Calculated properties

With r2SCAN meta-GGA, we obtain for Pd (at p = 20 GPa) a density of states within about 0.2 eV of the Fermi energy of 1.867 states/eV per atom, an average band velocity magnitude at EF of 3.203 10⁵ m/s, an unscreened plasma energy averaged over polarisation directions of 7.962 eV and a directionally averaged resistivity–mean free path product of 4.119 10⁻¹⁶ Ω m². In the lab, Pd (Fm-3m) at ambient pressure shows a plasma energy of 5.46 eV (Drude fit by eye to infrared optical constants).
With r2SCAN meta-GGA, we obtain for ScBr₃ (space group Pm-3m, no. 221) a volume of 36.8 Å3/atom.
With DFT (PBEsol), we obtain for B3 ZnO (uniaxial strain ∥ [001]: +1%) a Voigt–Reuss–Hill shear modulus of 38.95 GPa, a Hill-averaged Young's modulus of 107.3 GPa, an elastic strain energy of 0.153 meV atom⁻¹, a ν (Hill average) of 0.378 and a longitudinal wave velocity of the polycrystalline aggregate of 5.880 km s⁻¹. In the lab, unstrained ZnO (P63mc) shows a shear modulus of 45.6 GPa (polycrystal, 298 K, density 5700 kg/m3, read from graph). In the lab, unstrained ZnO (hexagonal, point group 6mm, P63mc) shows a longitudinal speed of sound of 6400 m/s (single crystal, extensional mode). In the lab, unstrained ZnO (wurtzite, P63mc) shows a Young's modulus of 124 GPa (Voigt average from measured single-crystal stiffnesses). In the lab, unstrained ZnO (zincite, P63mc) shows a Poisson's ratio of 0.357 (polycrystal, 298 K, 99% dense, ultrasonic interferometry).
Calculations on GaAs (+1.5% (111) biaxial strain) with PET-OMat-S (machine-learned potential) yield an elastic strain energy of 4.655 meV atom⁻¹ and an average in-plane stress (tensile positive) of 1.987 GPa.
Calculations on YMgGe (space group P63/mmc) with PET-OMat-S (machine-learned potential) yield a lowest zone-center optical phonon frequency (negative if imaginary) of 55.29 cm⁻¹.
Calculations on hcp Re (at p = 4 GPa) with LAK yield a volume of 14.8 Å3/atom. Experimentally, Re (P63/mmc) at ambient pressure has a volume of 14.71 Å³/atom (diffraction).
With DFT (PBE), we obtain for HfZr₂N₃ (space group I4/mmm, no. 139) a calculated bandgap of 0.00 eV.
With r2SCAN meta-GGA, we obtain for ordered Ge₀.₂₅Si₀.₇₅ (space group P3m1, no. 156) (uniaxially strained by -1.5% along [0001], zero transverse strain) a hole conductivity effective mass (directional harmonic mean) of 0.217 mₑ, an elastic strain energy of 3.288 meV atom⁻¹ and a uniaxial stress σ (positive in tension) of -3.374 GPa.